Simulation summary

Hf₂NiZn₃ (#25)
functional: r²SCAN
ε′(633 nm): -1.2
ε_2 at 633 nm: 16

Rb₂KMg₂F₇ (#139)
functional: r²SCAN
conduction-band density-of-states effective mass: 0.59 m_e
CB effective density of states at room temperature: 1.1e+19 per cm³
energy offset of the second conduction band from the first: 1.50 eV
m_h: 12 m_e
m*_DOS,h: 15 m_e
effective density of states in the valence band at room temperature: 1.5e+21 per cm³

H₂SO₄ (#14)
functional: r2SCAN+rVV10
mean atomic volume: 9.8 Å^3/atom
experimental value: H2SO4 (C2/c): volume 11.15 Å³/atom (diffraction)

Na2Ga2SiS6 (Fdd2)
functional: r²SCAN
conduction-band density-of-states effective mass: 0.39 m_e
CB effective density of states at room temperature: 6.2e+18 per cm³
energy offset of the second conduction band from the first: 0.28 eV
m_h: 1.4 m_e
m*_DOS,h: 1.3 m_e
effective density of states in the valence band at room temperature: 3.7e+19 per cm³

La7Mg (Fm-3m)
functional: r²SCAN
⟨V_Bader⟩(La): 35.5 Å3
⟨V_Bader⟩(Mg): 31.3 Å3

K₃Re₂OBr₁₀ (#97)
functional: r2SCAN+rVV10
elastic tensor component C11: 32.2 GPa
elastic tensor component C12: 11.5 GPa
elastic tensor component C13: 14.1 GPa
elastic tensor component C33: 38.2 GPa
elastic tensor component C44: 10.6 GPa
elastic tensor component C66: 10.6 GPa

Ba₃PdIn₃ (#12)
functional: r²SCAN
NN Pd–In separation: 2.78 Å
first-neighbor distance r(In–In): 3.18 Å
NN Ba–Pd separation: 3.42 Å
NN Ba–In separation: 3.55 Å

Li₈NbO₆ (#2)
functional: r²SCAN
compression modulus: 105 GPa